Simulation summary

Crystal; Space group; System; Theory; Remark; Result; experimental value
α-B3BiO6; -; ε_biax = +0.75% in the (100) plane; PET-MAD-S 1.6 (machine-learned potential); "doubtful: it relaxed to a cell whose proportions differ from the given one's by over 8%; without LO-TO splitting"; highest-frequency Γ mode without LO–TO splitting 1435 1/cm; unstrained B3BiO6 (C2): highest zone-centre phonon 1484 cm⁻¹ (single crystal, 300 K, polarized infrared reflectivity)
B6Ce; Pm-3m; uniaxial strain ε = +1% along [111]; SevenNet-l3i5 (machine-learned potential); -; V/N 10.0 Å³/atom; unstrained B6Ce (Pm-3m): volume 10.11 Å³/atom (100 K, diffraction)
NbS4W; P-6m2; ε_biax = +4.5% in the (0001) plane; r2SCAN+D3(BJ)-ATM; -; lowest ω_opt(Γ) (< 0 if imaginary) 22.01 1/cm; -
Cd2SeTe; P-4m2; +3% equibiaxial strain in (001), other strain components zero; HSE06@PBE; -; calculated smallest direct gap 1.099 eV; -
Cd2F6Hg; Immm; -; hybrid DFT (HSE06); -; calculated Eg 4.01 eV; -
SnPbS2; Fd-3m; -; HSEsol; doubtful: the step to a band edge, which was taken from another method's bands, may not hold here; calculated Eg 0.00 eV; SnPbS2 (Pnma): optical gap 1.05 eV
B1 FeO; -; ε_biax = +1% in the (001) plane; PW91; -; "density of states within about 0.2 eV of the Fermi energy 0.687 states/eV per atom; average vF 2.974 10⁵ m/s; near-EF spin polarization -99.06 %; max. atomic spin moment ms 3.543 μB; E(ε) − E(0) 1.560 meV/atom; direction-averaged in-plane stress σip (positive for tension) 2.368 GPa"; FeO (Fm-3m): ordered moment 4.03 μB (for Fe, for the composition Fe₀.₉₉O, at 8 K, by neutron diffraction, on a powder)
γ-CuTi; P4/nmm; -; PET-MAD-S 1.6 (machine-learned potential); -; V/N 14.1 Å³/atom; volume 14.22 Å³/atom (diffraction)
AlB2N2P; Imm2; -2.4% biaxial strain in the (001) plane; DFT-PBEsol; -; "density of states within about 0.2 eV of the Fermi energy 0.110 states/eV per atom; E(ε) − E(0) 15.83 meV/atom; direction-averaged in-plane stress σip (positive for tension) -8.489 GPa"; -
Cd3Mg3O8Zn2; Pmm2; +3% equibiaxial strain in (001), other strain components zero; DFT (r2SCAN); -; "hole effective mass mh* harmonically averaged over directions 3.104 m_0; E(ε) − E(0) 20.04 meV/atom; direction-averaged in-plane stress σip (positive for tension) 9.456 GPa"; -
CaH2; Fm-3m; -; DFT-PBEsol; -; "volumetric mass density 1.808 g cm⁻³; mean nearest-neighbour (NN) spacing 2.324 Å; lattice parameter a 5.368 Å; average H-site bond length (4 nearest neighbors) 2.324 Å"; CaH2 (Pnma): density 1.9 g/cm³ (298 K)
B4CoFe3; Pm; -; MACE-MPA-0 (machine-learned potential); without LO-TO splitting; highest-frequency Γ mode without LO–TO splitting 715 1/cm; -
Al2Te3; Cc; -; DFT (LDA); -; average Al-site bond length (4 nearest neighbors) 2.622 Å; -
Ge2NiRu2Si; P3m1; external pressure of 12 GPa; PET-OMAD-S (machine-learned potential); -; V/N 12.2 Å³/atom; -
delafossite CuN2Ta; R-3m; -; DFT (r2SCAN); -; "lattice parameter a 3.143 Å; c lattice constant 17.43 Å; volumetric mass density 9.105 g cm⁻³; mean nearest-neighbour (NN) spacing 1.912 Å; minimum first-shell distance around Ta 2.099 Å; distance from tantalum to the furthest atom in its first coordination sphere 2.099 Å"; a = 3.136, c = 17.438 Å (powder)
O6ReW; P4/mmm; shear strain of +3.6% between the [001] and [100] directions; DFT-PBEsol; -; density of states within about 0.2 eV of the Fermi energy 0.170 states/eV per atom; -
CsI3Pb; Pnma; -; PW91; -; V/N 47.3 Å³/atom; volume 44.51 Å³/atom (295 K, diffraction)
Pb2HfSnTe6; P-3m1; at 3 GPa; DFT-PBE; -; "c lattice constant 5.845 Å; volumetric mass density 8.111 g cm⁻³; average Pb-site bond length (12 nearest neighbors) 3.688 Å"; -
BiBr2F2Na; P4mm; ε_biax = -1% in the (001) plane; DFT-PBE; -; "lattice parameter a 4.061 Å; c lattice constant 7.308 Å; volumetric mass density 5.922 g cm⁻³; mean nearest-neighbour (NN) spacing 2.663 Å; minimum first-shell distance around Na 2.555 Å; distance from sodium to the furthest atom in its first coordination sphere 2.555 Å"; -
Ge2PbSn; R3m; -; PET-OMAD-S (machine-learned potential); -; bulk modulus 44 GPa; -
LaNbO6Sr2; Amm2; -; DFT-PBE; -; V/N 18.4 Å³/atom; -
Al2Ga2N3As; Cm; -; DFT-PBEsol; doubtful: it includes the strain energy of another functional's geometry; heat of formation -0.50 eV atom⁻¹; -
GeN2OSi; Cm; ε_biax = -2.4% in the (001) plane; DFT-PBEsol; -; "E(ε) − E(0) 13.00 meV/atom; direction-averaged in-plane stress σip (positive for tension) -6.822 GPa"; -
C7PbSi4; P-6; uniaxial strain ε = +0.75% along [1-100]; PBE+D3(BJ); -; "E(ε) − E(0) 1.056 meV/atom; σ (uniaxial, tension positive) 3.438 GPa"; -